DFT results

Zn3CdHgSeTe4 (Pm) by DFT-LDA (remark: doubtful: it includes the strain energy of another functional's geometry) => energy of mixing ΔE_mix (reference states: Cd4HgSeTe4 and Zn4HgSeTe4, both in space group R3m) 12.47 meV atom⁻¹
LaO4Sc2 (Fd-3m, #227), neutral Sc antisite on the La site (ScLa), supercell of 56 atoms by r²SCAN => average outward movement of the atoms coordinating the defect site -0.233 Å, maximum host-atom displacement 0.233 Å
Al3GaGe2W3 (C2, #5), Zn at the Al position (ZnAl) (next to 3 Ga, 2 Ge and 5 W), 1 out of 9 by rev-vdW-DF2 => near-Fermi-level density of states (DOS, window half-width ≈ 0.4 eV) 0.313 states/eV per atom
Sr2AgGa (P21/m), neutral Ga vacancy, 32-atom cell by GGA-PBEsol => near-Fermi-level density of states (DOS, window half-width ≈ 0.4 eV) 0.745 states/eV per atom
CaCuPd3Zn2 (Fmm2, #42) by PET-OMAD-S (machine-learned potential) => bulk elastic modulus 115 GPa
CeIrGe3 (I4mm), (100) surface, 4.4 Å film by HSE => computed electronic band gap 0.00 eV [experiment: bulk CeIrGe3 (I4mm): band gap = 0 eV (a metal, no gap)]
La2NiPt3Si4 (C222, #21), As at the Si position (AsSi) (site 2 of 3), 1 out of 12 by BEEF-vdW (remark: doubtful: it includes the strain energy of another functional's geometry) => substitutional energy 0.58 eV
double perovskite Ba2DyO6Sb by r²SCAN => max. atomic spin moment ms 4.823 μ_B
Mg2NbIn (P4/mmm), Cd substituting for In, 1 in 8 by DFT-LDA => near-Fermi-level density of states (DOS, window half-width ≈ 0.4 eV) 0.434 states/eV per atom
AlPd2Sr (R-3m, #166), Ca at the Sr position (CaSr), 1 out of 8 by HSE (remark: doubtful: it includes the strain energy of another functional's geometry) => substitutional energy 0.02 eV
HgMgS4Zn2 (I-42m, #121), Sb at the S position (SbS), 1 out of 16 by optB88-vdW (remark: doubtful: it includes the strain energy of another functional's geometry) => substitutional energy 3.06 eV
Mg4Se5Zn (R3m, #160) by PET-OMat-S (machine-learned potential) => atomic volume 26.3 Å^3/atom
AgCo2Sb4 (C2/m, #12) by HSE => computed electronic band gap 0.00 eV
BrCuINa(11-20) slab (P3m1, #156), 8.7 Å slab by HSE => computed Eg^dir 3.374 eV
AlAs3In2 (Cmc2_1, #36) by r²SCAN => bulk elastic modulus 63 GPa
Al6CuRu3(010) slab (Amm2, #38), 4.3 Å slab by HSE => work function Φ 4.63 eV